Computed values

formula	symmetry	case	method	remark	volume [Å³/atom]	experimental value
In3Al4AsSb6	R3m	-	DFT-PBEsol	-	30.7	-
Ti$_{3}$GaC	Pm-3m	biaxially strained by -1.5% in the (001) plane	HSEsol+SOC	-	13.4	-
Mg$_{3}$Sc$_{2}$O$_{6}$	R3m	-	HSEsol	-	11.9	-
CdSn$_{4}$Se$_{5}$	I4/m	biaxially strained by +0.75% in the (001) plane	DFT-r2SCAN	doubtful: the cells may differ in a second way, such as a distortion that only some of them made, so their differences needn't come from the stated change	27.3	-
Yb$_{2}$O$_{2}$S	P-3m1	-	r2SCAN+rVV10	-	15.2	-
FeGe$_{2}$	P4/mmm	FM ordering	DFT-PBEsol	-	14.1	-
KHf2PbSe6	C2/c	-	DFT-PBEsol	-	28.0	-
B$_{4}$PAsSb$_{2}$	Amm2	at p = 1 GPa	DFT-r2SCAN	-	15.1	-
Co$_{4}$Pt$_{3}$Ni$_{3}$	P3m1	-	r2SCAN+rVV10	-	12.3	-
Mg2HgSSe2	Cmc21	-	DFT (LDA)	-	25.0	-
PdAgCu$_{3}$	C2/c	-	EAM (force field)	-	13.7	-
Sc$_{9}$Al$_{3}$N$_{2}$	P-3m1	-	DFT-PBEsol	-	18.1	-
BaCrS$_{2}$O$_{8}$	R-3	-	MACE-MPA-0 (machine-learned potential)	-	13.9	-
Cs2Lu2Bi2S	I4/mmm	-	DFT-PBEsol	-	36.4	-
Pb$_{5}$S$_{6}$	C2/m	-	DFT-PBEsol	-	26.2	-
Cu$_{4}$UO$_{5}$	I4/m	-	DFT-PBEsol	-	11.5	-
ScWRu	Imma	-	MACE-MPA-0 (machine-learned potential)	-	17.6	-
PbBi$_{2}$Te$_{2}$Se$_{2}$	P2/m	-	r2SCAN+rVV10	-	32.1	-
Al3N2As	Cmc21	+1.5% biaxial strain in the (001) plane	DFT-r2SCAN	-	13.7	-
RhPdAs	P4/nmm	-	DFT (LDA)	-	14.9	-
Ta$_{7}$Co$_{6}$	R-3m	biaxially strained by +0.5% in the (0001) plane	DFT-PBEsol	-	13.9	-
TlGaF6	R-3	-	DFT-HSE06	-	14.3	-
Rb$_{2}$HfCl$_{4}$Br$_{2}$	C2/m	-	DFT-HSE06	-	32.6	-
C4H6N4O3S2	P-1	-0.5% biaxial strain in the (100) plane	r2SCAN+D3(BJ)	-	10.4	unstrained C4H6N4O3S2 (P-1): volume = 10.81 Å³/atom (100 K, diffraction)
Pb2AlNbO6	Fm-3m	+1.2% uniaxial strain along [110]	DFT-r2SCAN	-	12.1	-
Ta$_{2}$Nb$_{5}$	I4/mmm	-	DFT-r2SCAN	-	18.0	-
Zr$_{3}$W$_{2}$	I4/mmm	ε_[001] = +1.6%, uniaxial	HSE03	-	20.0	-
BiTeSe$_{3}$	P2$_{1}$/m	at p = 1.5 GPa	DFT-PBEsol	-	28.7	-
MgZn2O3	P-3m1	+1.6% biaxial strain in the (0001) plane	WC	-	9.8	-
Sc$_{4}$SiGeSe$_{2}$	P2/m	-	MACE-MPA-0 (machine-learned potential)	-	20.7	-
V$_{3}$WCo$_{2}$Ge$_{3}$	Amm2	-	DFT-r2SCAN	-	13.4	-
Cs$_{2}$CrF$_{4}$	I4/mmm	-	r2SCAN+rVV10	not the ground state	19.2	-